Computed values

We ran DFT-r2SCAN on monoclinic HfCu2Se3 in C2/m and found that its volume is 20.9 Å³/atom. When K6AmO6 in R-3 is calculated with DFT-r2SCAN, the volume is 18.7 Å³/atom. When tetragonal IrHf2 in I4/mcm is calculated with DFT-r2SCAN, the volume is 19.8 Å³/atom. We ran r2SCAN+rVV10 on triclinic C16H28MnN10O10 in P-1 and found that its volume is 9.0 Å³/atom. We ran DFT-r2SCAN on rhombohedral Fe8TiSc3 in R3m and found that its volume is 14.3 Å³/atom. We ran DFT-r2SCAN on NaHoS2 in R-3m and found that its volume is 22.3 Å³/atom. Measurements on NaHoS2 (R-3m) find a volume of 22.39 Å³/atom (293 K, diffraction). When rhombohedral SnIn3Rb3O8 in R-3m is calculated with DFT-r2SCAN, the volume is 16.3 Å³/atom. We ran DFT-r2SCAN on monoclinic Ca2GeSi2 in C2/m and found that its volume is 22.6 Å³/atom. When monoclinic Al4Gd3SmO12 in Pm is calculated with DFT-r2SCAN, the volume is 10.4 Å³/atom. When monoclinic PbN2H6F2 in C2/m is calculated with r2SCAN+rVV10, the volume is 10.8 Å³/atom. We ran r2SCAN+rVV10 on orthorhombic C6H2Cl2INO2 in Pnma and found that its volume is 15.1 Å³/atom. In the lab, it shows a volume of 15.52 Å³/atom (90 K, diffraction). We ran DFT-r2SCAN on hexagonal Ru3Y3Ge2Si in P-62m and found that its volume is 18.0 Å³/atom. We ran DFT-r2SCAN on orthorhombic Al2Pd3La2 in Cmcm and found that its volume is 21.4 Å³/atom. We ran DFT-r2SCAN on orthorhombic Rh5FeTi2 in Pbam and found that its volume is 13.9 Å³/atom. When monoclinic AlSrSb2 in C2/c is calculated with r2SCAN+rVV10, the volume is 32.3 Å³/atom. We ran r2SCAN+U on wadsleyite-type Co2SiO4 and found that its volume is 9.9 Å³/atom. Experimentally, it has a volume of 9.87 Å³/atom (diffraction). When monoclinic BaAsN in C2/m is calculated with r2SCAN+rVV10, the volume is 26.4 Å³/atom. When monoclinic AmFr4O5 in C2 is calculated with DFT-r2SCAN, the volume is 25.9 Å³/atom. We ran r2SCAN+rVV10 on orthorhombic ordered Cs0.6Na0.4I in Immm and found that its volume is 43.4 Å³/atom. We ran r2SCAN+rVV10 on triclinic HgCuH2F8 in P-1 and found that its volume is 11.2 Å³/atom. We ran DFT-r2SCAN on orthorhombic RhSmGe in Pnma and found that its volume is 19.4 Å³/atom. When CaZrBi in I4/mmm is calculated with r2SCAN+rVV10, the volume is 27.7 Å³/atom. We ran DFT-r2SCAN on tetragonal IrEu4 in I4_1/amd and found that its volume is 34.6 Å³/atom. When IrEu4 (I41/amd) is measured, the volume is 37.28 Å³/atom (diffraction). We ran DFT-r2SCAN on cubic Ir7Zr4Si6 in Im-3m and found that its volume is 15.4 Å³/atom.